1. SiSb4Se7 (P-3m1): BEEF-vdW V/N 28.3 Å³/atom
2. KAgCrO3 (Cmcm, #63): PBE+U V/N 15.4 Å³/atom
3. Sr2SiS4 (P21/m, #11): DD-r²SCANH calculated bandgap energy 4.69 eV; vs measured: optical gap = 4.35 eV (roughly, the onset of absorption, at an unstated temperature, by diffuse reflectance, on a powder)
4. InCuGeS3 (Ama2, #40): PET-OMat-S (machine-learned potential) E_form -0.29 eV atom⁻¹
5. Al2SSe2 (Cc), -0.5% uniaxial strain along [001]: PBEsol calculated bandgap energy 2.53 eV
6. CSe2 (P42/mnm, #136): r²SCAN+D3(BJ) (remark: doubtful) direction-averaged hole mass m_h (harmonic mean) 1.782 m₀
7. Hf2TiW3C2 (P3m1, #156), biaxially strained by +1.5% in the (0001) plane: PBEsol V/N 14.9 Å³/atom
8. MgCu2ZnO4 (Pmm2, #25): rev-vdW-DF2 V/N 11.0 Å³/atom
9. LiZn2AlSe4 (I-4, #82): PBEsol calculated min. direct gap 1.950 eV
10. Nb3W2Mo3 (Immm, #71), (001) biaxial strain, ε_∥ = +2%, ε_⊥ = 0: PBEsol electronic density of states near the Fermi level (within about 0.2 eV) 0.483 states/eV per atom, strain energy per atom 22.16 meV/atom, half-trace of the in-plane stress tensor (compression negative) 10.40 GPa
11. TiTaNi5Pt (Pmm2, #25): PBEsol V/N 12.3 Å³/atom
12. LaAuPb (P63mc, #186), [1-100], [0001] shear strain component = +1.5%: r2SCAN strain energy per atom 0.797 meV/atom, shear stress 0.622 GPa
13. SnC12Si (R3m, #160): PBEsol V/N 7.5 Å³/atom
14. TaRu2In (Fm-3m, #225): HSE06 V/N 15.7 Å³/atom
15. Tl2SnF2Cl4 (C2/m, #12), biaxially strained by -2% in the (001) plane: HSE06+BSE binding energy of the first direct exciton 0.887 eV, n(589 nm) with excitonic effects 2.153
16. Pd2Sn3 (P63/mmc, #194), biaxially strained by -3% in the (10-10) plane: BLYP electronic density of states near the Fermi level (within about 0.2 eV) 0.336 states/eV per atom
17. Ba2CaTcO6 (I4/m): WC electronic density of states near the Fermi level (within about 0.2 eV) 0.505 states/eV per atom
18. K2TiBr4I2 (C2/m), at 1.5 GPa: PBEsol direction-averaged hole mass m_h (harmonic mean) 0.748 m₀, optical transition energy (median) 3.280 eV
19. V3Mn4Si (Pmmm, #47): MACE-MPA-0 (machine-learned potential) (remark: without LO-TO splitting) top zone-centre optical mode 315 cm-1
20. α-quartz SiO2, [11-20], [0001] shear strain component = +1.2%: HSE06 mean nearest-neighbor separation 1.609 Å, shortest O nearest-neighbour distance 1.608 Å, first-shell O bond distance (max.) 1.614 Å
21. CrAs2 (Pa-3, #205): r2SCAN theoretical density 5.913 g/cm³, mean nearest-neighbor separation 2.456 Å, unit-cell parameter a 6.098 Å, shortest interatomic distance involving Cr 2.551 Å
22. Heusler InMnAu2: PBEsol E_form -0.07 eV atom⁻¹
23. Fe2PbSi (P4/mmm, #123): PBEsol E_form 0.15 eV atom⁻¹
24. C4F6 (R-3m, #166), under an applied pressure of 1.5 GPa: HSE06+BSE binding energy of the first direct exciton 4.557 eV, energy of the lowest optically active exciton 6.257 eV, n(589 nm) with excitonic effects 1.517
25. Sc4AsTe2Se (I4/mmm, #139): vdW-DF electronic density of states near the Fermi level (within about 0.2 eV) 0.518 states/eV per atom
26. La2Rh4FeP3 (P-4m2, #115): r2SCAN bulk modulus K 160 GPa
27. TaPd6Sb (P4/mmm): HSE06 electronic density of states near the Fermi level (within about 0.2 eV) 0.470 states/eV per atom, Voigt–Reuss–Hill shear modulus 51.33 GPa, isotropic Young's modulus in the Voigt–Reuss–Hill (VRH) scheme 140.7 GPa, elastic tensor component C11 252.1 GPa, elastic tensor component C12 159.7 GPa, elastic tensor component C13 145.3 GPa
28. LaAu2AgGa2 (P-3m1, #164): PBEsol E_form -0.55 eV atom⁻¹
29. ZrAuSb (Pnma, #62): PET-OMat-S (machine-learned potential) (remark: without LO-TO splitting) top zone-centre optical mode 173 cm-1
30. LiMgFeO3 (Imm2, #44): PBEsol (remark: doubtful: it relaxed to a cell whose proportions differ from the given one's by over 8%) V/N 8.9 Å³/atom
31. PdPtBi2O8 (P2/m, #10), biaxially strained by +1% in the (100) plane: PBEsol unit-cell parameter a 4.697 Å, lattice parameter b 6.736 Å, cell parameter along the c axis 4.892 Å, theoretical density 9.093 g/cm³, mean nearest-neighbor separation 2.030 Å, shortest O nearest-neighbour distance 1.965 Å
32. La4NiAg2Ga (R-3m, #166): SevenNet-l3i5 (machine-learned potential) V/N 26.4 Å³/atom